DFT results

Within DFT-r2SCAN, Pd₅CdSb (P4/mmm) is found to have a mass density of 10.54 g cm⁻³, an E_hull (compound itself excluded from the hull) of 0 meV atom⁻¹, an atomization energy per atom of 3.85 eV atom⁻¹ and a DOS at the Fermi level of 0.28 per eV per atom. Within r2SCAN+rVV10, CaOs₃P₃ (Fmmm) is found to have a V/N of 16.6 A^3/atom. Ni₂Ga (P6₃/mmc) was studied in DFT-PBE, where its heat of formation equals -0.32 eV atom⁻¹. ThPtIn (Pnma) was studied in DFT-r2SCAN, where its mass density equals 12.75 g cm⁻³, its E_hull (compound itself excluded from the hull) equals 76 meV atom⁻¹, its atomization energy per atom equals 5.68 eV atom⁻¹ and its DOS at the Fermi level equals 0.68 per eV per atom. Within DFT-r2SCAN, Mg2Ni3Bi (P63/mmc) is found to have a net magnetic moment μ of 0.00 μ_B/atom. Ir2NbAl (Fm-3m) was studied in DFT-PBE, where its mass density equals 13.52 g cm⁻³, its atomization energy per atom equals 6.78 eV atom⁻¹ and its DOS at the Fermi level equals 1.59 per eV per atom. RbBS₃ (P2₁/c) was studied in DFT-r2SCAN, where its G equals 11 GPa and its elastic modulus equals 27 GPa. Tl₃FeCl₅ (I422) was studied in PBEsol+DMFT at 600 K, paramagnetic, where its largest DMFT instantaneous local moment m_inst along the spin quantisation axis equals 3.87 μB, its largest long-time local moment (z component, paramagnetic DMFT) equals 3.8 μB and its paramagnetic bandgap Eg calculated with DMFT equals 2.4 eV. Within r2SCAN+U, CrV₂O₅ (Cc) is found to have a heat of formation of -2.47 eV atom⁻¹. Rb₂PtBr₅ (P4/mmm) was studied in r2SCAN+rVV10, where its heat of formation equals -1.21 eV atom⁻¹. Within r2SCAN+U+rVV10, Na2CrO3 (Fddd) is found to have a net magnetic moment μ of 0.00 μ_B/atom. Within DFT-r2SCAN, PdTi2S4 (Cm) is found to have a heat of formation of -1.26 eV atom⁻¹. LuSb₃F₁₂ (Cm) (gap: HSE06, wavelength: 589, thickness: 500) was studied in r2SCAN+D3 with independent particles and HSE06's gap, at long wavelengths, where its n(0) (IPA) equals 1.67 and its static birefringence Δn (IPA) equals 0.061. TiRuOsGe (F-43m) was studied in DFT-r2SCAN, where its mass density equals 12.27 g cm⁻³, its E_hull (compound itself excluded from the hull) equals -3 meV atom⁻¹ and its atomization energy per atom equals 6.35 eV atom⁻¹. Within DFT-r2SCAN, AgI (F-43m) is found to have a net magnetic moment μ of 0.00 μ_B/atom. LaH₂I (P-3m1) was studied in DFT-r2SCAN, where its clamped-ion permittivity ε∞ computed with the r2SCAN functional equals 5.21. Within DFT-r2SCAN, ZrCrP (Pnma) is found to have a maximum atomic magnetic moment μ_max of 2.60 μB, a magnetisation μ0M of 0.00 T, a magnitude of the spin polarisation of the Fermi-level density of states of 0.0 % and a ferromagnetic stabilization energy relative to the lowest competing magnetic order of -228 meV per magnetic atom. Within r2SCAN+rVV10, plumbous chloride (PbCl₂) (P-62m) is found to have a heat of formation of -1.45 eV atom⁻¹. Experiment gives PbCl2 (Pnma) a formation enthalpy of -359 kJ/mol (standard enthalpy quoted from a thermochemical table). TiIrZnAl (F-43m) was studied in r2SCAN with spin-orbit coupling, where its Eg (r2SCAN+SOC) equals 0.39 eV. Mn₆RhIrN (Pmmm) was studied in DFT-r2SCAN, where its V/N equals 12.8 A^3/atom. Ni₅CuGaGe (Pmm2) was studied in DFT-r2SCAN, where its heat of formation equals -0.22 eV atom⁻¹. YCu₅S₄ (C2/m) (spin-restricted) was studied in DFT-PBE, where its heat of formation equals -0.62 eV atom⁻¹. Fe₂Co (Cmmm) was studied in DFT-r2SCAN, where its mass density equals 8.26 g cm⁻³, its E_hull (compound itself excluded from the hull) equals 2 meV atom⁻¹, its atomization energy per atom equals 4.85 eV atom⁻¹ and its DOS at the Fermi level equals 0.38 per eV per atom. bismuth metasilicate (Bi₂SiO₅) (Aem2) (spin-restricted) was studied in DFT-r2SCAN, where its V/N equals 13.8 A^3/atom. A15 Mo3Pt (Pm-3n) was studied in DFT-r2SCAN, where its net magnetic moment μ equals 0.00 μ_B/atom. WMoPt2 (Pmm2) (no spin) was studied in DFT-r2SCAN, where its mass density equals 18.31 g cm⁻³, its atomization energy per atom equals 6.54 eV atom⁻¹ and its DOS at the Fermi level equals 0.65 per eV per atom. Within DFT-PBE, Np₃Zr₃Ru₄Pb₂ (P4/mmm) is found to have a mass density of 11.90 g cm⁻³, an E_hull (compound itself excluded from the hull) of 90 meV atom⁻¹, an atomization energy per atom of 5.83 eV atom⁻¹ and a DOS at the Fermi level of 1.41 per eV per atom. Re₂NiOs (Cmcm) was studied in DFT-r2SCAN, where its mass density equals 19.24 g cm⁻³, its atomization energy per atom equals 7.05 eV atom⁻¹ and its DOS at the Fermi level equals 0.53 per eV per atom. RbLu₂F₇ (P4/mbm) was studied in DFT-PBE, where its heat of formation equals -3.75 eV atom⁻¹. Cs₂TiS₅ (P2₁) was studied in r2SCAN+rVV10, where its V/N equals 31.0 A^3/atom. Within r2SCAN+U, vanadyl molybdate (VMoO₅) (P4/nmm) is found to have a mass density of 3.90 g cm⁻³ and an E_hull (compound itself excluded from the hull) of -5 meV atom⁻¹. Within DFT-r2SCAN, K5Co8S10 (P1) is found to have a heat of formation of -0.80 eV atom⁻¹.